Simulation summary

Calculations on K₂CuMnBr₆ (P4/mbm, No. 127) with r²SCAN+U+rVV10 yield a net moment of 0.43 μB/atom.

With DFT-HSE06, we obtain for BaSrScSbO₆ (I4̄, No. 82) an energy of formation of -2.76 eV/atom.

Calculations on K₂SnSe₂ (Pnma, No. 62) with DFT-r2SCAN yield a volume of 34.6 Å³/atom.

Calculations on ilmenite-type MnSnO3 (R-3) with a Pourbaix diagram (r²SCAN+rVV10, with tabulated energies of ions and oxides) yield a largest share of its atoms other than O and H that dissolve or leave as gas at pH 0 from 1.23 to 1.8 V of 50 %, a volume of the solids with oxygen that it turns into where it is least stable at pH 0 from 1.23 to 1.8 V, over its own of 0.6 and a largest driving force to decompose in water at pH 0 from 1.23 to 1.8 V of 0.58 eV per atom.

Calculations on Sr₂FeO₃Br (I4mm, No. 107) with r²SCAN+U+rVV10 yield a volume of 17.9 Å³/atom. Experiment gives Sr2FeO3Br (P4/nmm) a volume of 16.72 Å³/atom (diffraction).

Calculations on (N₂S₃)(AsF₆)₂ (P1, No. 1) with r²SCAN+D3 yield an energy of formation of -1.60 eV/atom.

With DFT-PBE, we obtain for MgTi₂B₂O₂ (R3̄m, No. 166) a bulk modulus of 206 GPa.

Calculations on MgNiRh₂B (P4/mmm, No. 123) with DFT-r2SCAN yield a net moment of 0.17 μB/atom.

With DFT-r2SCAN, we obtain for double perovskite Sr₂AlSbO₆ a density of 5.94 g/cm³, an energy above competing phases of -41 meV/atom and a cohesive energy of 5.46 eV/atom.

With r²SCAN+rVV10, we obtain for LiCaF₃ (R3c, No. 161) an energy of formation of -3.78 eV/atom.

With DFT-r2SCAN, we obtain for BaPdO₂ (P4/mmm, No. 123) a net moment of 0.00 μB/atom.

Calculations on PdF2 (P-31m) with DFT-r2SCAN yield a net moment of 0.22 μB/atom.

Calculations on CNCl₃ (Cmc2₁, No. 36) with r²SCAN+D4 yield a density of 1.91 g/cm³ and an energy above competing phases of 260 meV/atom.

Calculations on CrAsO3 (R-3) with r²SCAN+rVV10 yield a volume of 12.9 Å³/atom.

Calculations on aluminum diboride (P6/mmm, No. 191) with DFT-PBE yield a bulk modulus of 184 GPa. Experiment gives it a bulk modulus of 170 GPa.

Calculations on C₂N₄S₂ (C2/m, No. 12) with DFT-r2SCAN yield an energy of formation of 0.38 eV/atom.

Calculations on Mn₆Au₂Sn (I4/mmm, No. 139) with DFT-r2SCAN yield a density of 9.54 g/cm³, a cohesive energy of 3.49 eV/atom and a states at Fermi level of 0.325 per eV per atom.

Calculations on LaYGeBr2 (R3m) with DFT-r2SCAN yield a calculated least direct gap of 0.81 eV.

Calculations on vacancy-ordered double perovskite Cs2TeCl6 (Fm-3m) with DFT-PBEsol yield a change of the gap with temperature near 300 K at a fixed lattice of -1.381 meV/K, an electronic permittivity in PBEsol of 3.4, a static permittivity in PBEsol of 7.3 and a mean energy of the polar phonons in PBEsol of 18 meV.

Calculations on Ag₅SbTe₄ (Cmc2₁, No. 36) with r²SCAN+rVV10 yield a bulk modulus of 38 GPa.

Calculations on VW2Os (P42/mmc) with DFT-r2SCAN yield an energy of formation of -0.11 eV/atom.

With DFT-PBE, we obtain for CuHgSeBr (Pmma, No. 51) an energy of formation of -0.29 eV/atom.

Calculations on TlSb₂O₆ (P3̄1m, No. 162) with DFT-r2SCAN yield a volume of 14.2 Å³/atom.

With DFT-PBE, we obtain for thallium antimony telluride (R3̄m, No. 166) a net moment of 0.00 μB/atom.